| formula | symmetry | case | functional | remark | result | lab value |
|---|---|---|---|---|---|---|
| Zr-site-substituted BaZrO3 in the perovskite structure (6 Hf per 8 f.u.) | - | one quasi-random cell, stress-free, space group Pmma, pseudocubic axes a ≤ b ≤ c | PBEsol | not checked against measurements; its symmetry isn't settled | lattice constant a 4.160 Å; lattice constant b 4.160 Å; lattice constant c 4.169 Å; volume per formula unit 72.15 Å³; mean bond angle at the anions that join octahedra 175.3 degrees | - |
| Hf0.5Zr0.5O2 (polar orthorhombic, No. 29) doped with Si and Ce on 3.12% and 3.12% of the cation sites respectively | - | stress-free, one quasi-random Hf15Zr15SiCeO64 cell | LDA | not checked against measurements | lattice constant a 5.198 Å; lattice constant b 4.994 Å; lattice constant c 5.024 Å | - |
| polar orthorhombic (Pca21) ZrO2 with Y on 12.5% of the cation sites and compensating vacancies on 3.12% of the O sites | - | (001) film at 0% biaxial strain, one quasi-random Zr28Y4O62 cell | r2SCAN+rVV10 | not checked against measurements; a more distorted form of the stress-free polar phase is lower | lattice constant a 5.283 Å; lattice constant b 5.101 Å; lattice constant c 5.154 Å | - |
| HfO2 (polar orthorhombic, No. 29) doped with Sr and Ta on 6.25% and 12.5% of the cation sites respectively | - | stress-free, one quasi-random Hf26Ta4Sr2O64 cell | HSE06 | not checked against measurements | lattice constant a 5.267 Å; lattice constant b 5.046 Å; lattice constant c 5.103 Å | - |
| lithium- and gallium-codoped wurtzite ZnO, with 16.7% and 16.7% of cation sites occupied, respectively | - | stress-free, one quasi-random Zn32Li8Ga8O48 cell | LDA | not checked against measurements | lattice constant a 3.167 Å; lattice constant c 5.083 Å | - |
| perovskite PbTiO3 | - | (111) film at 0% biaxial strain, space group Cm, pseudocubic axes a ≤ b ≤ c | r2SCAN+rVV10 | not checked against measurements | lattice constant a 3.937 Å; lattice constant b 3.937 Å; lattice constant c 4.053 Å; volume per formula unit 62.80 Å³; mean bond angle at the anions that join octahedra 168.7 degrees; largest deviation of a cell angle from 90° 1.4 degrees | - |
| periodic anatase TiO2/HfO2 (100) heterostructure | - | 2 and 1 cation planes in turn, stress-free, space group Imma, the ideal anatase cell's axes | r2SCAN+rVV10 | not checked against measurements; functionals give different space groups | lattice constant a 3.841 Å; lattice constant b 3.873 Å; lattice constant c 9.853 Å; volume per formula unit 36.64 Å³ | - |
| ReCoB | Pnma, orthorhombic | - | PBEsol | the lattice has imaginary phonons at 295 K in one or more functionals | lattice constant a 5.5557 Å; lattice constant b 3.2696 Å; lattice constant c 6.4226 Å | a = 5.648, b = 3.221, c = 6.554 Å (diffraction, on the paper's own axes) |
| perovskite-type SrTiO3 in which sodium replaces 1 of the strontium atoms and niobium replaces 1 of the titanium atoms in 8 formula units | - | one quasi-random cell, stress-free, space group Cm, pseudocubic axes a ≤ b ≤ c | LDA | not checked against measurements | lattice constant a 3.851 Å; lattice constant b 3.866 Å; lattice constant c 3.866 Å; volume per formula unit 57.56 Å³; mean bond angle at the anions that join octahedra 168.8 degrees; largest deviation of a cell angle from 90° 0.1 degrees | - |
| B3-type GaN with cation-site occupancies of 2.08% Li and 4.17% Si | - | stress-free, one quasi-random Ga45Si2LiN48 cell | PBEsol | not checked against measurements | lattice constant a 4.485 Å | - |
| rock-salt phase of Al0.75Sc0.25N containing 8.33 at.% Si (cation basis) and 8.33 at.% C (anion basis) | - | stress-free, one quasi-random Al32Sc12Si4C4N44 cell | r²SCAN | not checked against measurements | lattice constant a 4.193 Å | - |
| rock-salt ZnO with 8.33% Ga substitution and 4.17% compensating cation vacancies (both per cation site) | - | stress-free, one quasi-random Zn42Ga4O48 cell | LDA | - | lattice constant a 4.205 Å | - |
| layered hexagonal AlN (layers constrained to be planar) co-doped with 2.08% Hf on the cation sublattice and 2.08% C on the anion sublattice | - | stress-free, one quasi-random Al47HfCN47 cell | r²SCAN | not checked against measurements | lattice constant a 3.304 Å; lattice constant c 4.167 Å | - |
| Hf0.5Zr0.5O2 (polar orthorhombic, No. 29) doped with Sc and P on 9.38% and 9.38% of the cation sites respectively | - | stress-free, one quasi-random Hf13Zr13Sc3P3O64 cell | PBEsol | not checked against measurements | lattice constant a 5.282 Å; lattice constant b 5.002 Å; lattice constant c 5.047 Å | - |
| rock-salt Zn0.67Mg0.33O with 12.5% Sc substitution and 6.25% compensating cation vacancies (both per cation site) | - | stress-free, one quasi-random Zn23Mg16Sc6O48 cell | r²SCAN | not checked against measurements | lattice constant a 4.274 Å | - |
| rock-salt Zn0.67Mg0.33O with 4.17% Ge substitution and 4.17% compensating cation vacancies (both per cation site) | - | stress-free, one quasi-random Zn28Mg16Ge2O48 cell | r2SCAN+rVV10 | not checked against measurements | lattice constant a 4.228 Å | - |
| Ni3Si (trinickel silicide) | Pm-3m, cubic | L12 structure | PBEsol | - | lattice constant a 3.463 Å | a = 3.5 Å (L1_2) |
| rock salt AlN with Be on 16.7% of the cation sites and Sn on 16.7% of the cation sites | - | stress-free, one quasi-random Al32Be8Sn8N48 cell | LDA | not checked against measurements | lattice constant a 4.114 Å | - |
| Sc-doped layered hexagonal Zn0.67Mg0.33O with charge-compensating cation vacancies (Sc on 4.17%, vacancies on 2.08% of cation sites), layers held flat | - | stress-free, one quasi-random Zn29Mg16Sc2O48 cell | r2SCAN+rVV10 | not checked against measurements | lattice constant a 3.451 Å; lattice constant c 4.329 Å | - |
| zinc blende AlN with Ga on 8.33% of the cation sites and Gd on 8.33% of the cation sites | - | stress-free, one quasi-random Al40Ga4Gd4N48 cell | PBEsol | not checked against measurements | lattice constant a 4.462 Å | - |
| (Zn, Hf) co-doped layered hexagonal AlN with 8.33% Zn and 8.33% Hf on the cation sites, layers held flat | - | clamped to the wurtzite phase's (0001) plane at +1% biaxial strain, one quasi-random Al40Zn4Hf4N48 cell | r2SCAN+rVV10 | not checked against measurements | lattice constant a 3.193 Å; lattice constant c 4.468 Å | - |
| hafnium-doped zinc blende ZnO, 2.08% of cation sites, with vacancy compensation on 2.08% of cation sites | - | stress-free, one quasi-random Zn46HfO48 cell | r²SCAN | not checked against measurements | lattice constant a 4.563 Å | - |
| rock salt Zn0.67Mg0.33O with In on 4.17% of the cation sites and compensating vacancies on 2.08% of the cation sites | - | stress-free, one quasi-random Zn29Mg16In2O48 cell | r²SCAN | not checked against measurements | lattice constant a 4.264 Å | - |
| B3-type ZnO with cation-site occupancies of 8.33% Li and 8.33% Sc | - | stress-free, one quasi-random Zn40Li4Sc4O48 cell | LDA | not checked against measurements | lattice constant a 4.498 Å | - |
| flat-held layered hexagonal Al0.67Sc0.33N containing P substituents on 2.08% of anion sites | - | stress-free, one quasi-random Al32Sc16PN47 cell | r²SCAN | not checked against measurements | lattice constant a 3.441 Å; lattice constant c 4.345 Å | - |
| TiO2 (anatase, 16 f.u.) with Ti partially replaced by 1 Al and 1 V | - | lowest arrangement found, stress-free, space group Pm, the ideal anatase cell's axes a ≤ b | LDA | not checked against measurements | lattice constant a 3.728 Å; lattice constant b 3.730 Å; lattice constant c 9.425 Å; volume per formula unit 32.76 Å³; largest deviation of a cell angle from 90° 0.2 degrees | - |
| polar orthorhombic (Pca21) ZrO2 with Ba on 6.25% of the cation sites and Nb on 12.5% of the cation sites | - | stress-free, one quasi-random Zr26Nb4Ba2O64 cell | HSE06 | not checked against measurements | lattice constant a 5.322 Å; lattice constant b 5.097 Å; lattice constant c 5.111 Å | - |
| (Zn, Si) co-doped layered hexagonal GaN with 8.33% Zn and 8.33% Si on the cation sites, layers held flat | - | clamped to the wurtzite phase's (0001) plane at 0% biaxial strain, one quasi-random Ga40Zn4Si4N48 cell | PBEsol | not checked against measurements | lattice constant a 3.168 Å; lattice constant c 5.007 Å | - |
| (Mg, Mo) co-doped layered hexagonal GaN with 12.5% Mg and 4.17% Mo on the cation sites, layers held flat | - | stress-free, one quasi-random Ga40Mg6Mo2N48 cell | r2SCAN+rVV10 | not checked against measurements | lattice constant a 3.341 Å; lattice constant c 4.645 Å | - |
| Pca2₁ HfO2 with 6.25% La on cation sites and 3.12% H on anion sites | - | stress-free, one quasi-random Hf30La2O62H2 cell | PBEsol | not checked against measurements | lattice constant a 5.252 Å; lattice constant b 5.048 Å; lattice constant c 5.079 Å | - |
| flat-held layered hexagonal AlN containing As substituents on 2.08% of anion sites | - | stress-free, Al48N47As cell | PBEsol | not checked against measurements | lattice constant a 3.318 Å; lattice constant c 4.195 Å | - |
| perovskite SrZrO3 with 1 In for Zr and 1 F for O in 8 formula units | - | lowest arrangement found, stress-free, space group P1, pseudocubic axes a ≤ b ≤ c | r2SCAN+rVV10 | not checked against measurements | lattice constant a 4.102 Å; lattice constant b 4.102 Å; lattice constant c 4.113 Å; volume per formula unit 69.20 Å³; mean bond angle at the anions that join octahedra 154.9 degrees; largest deviation of a cell angle from 90° 0.5 degrees | - |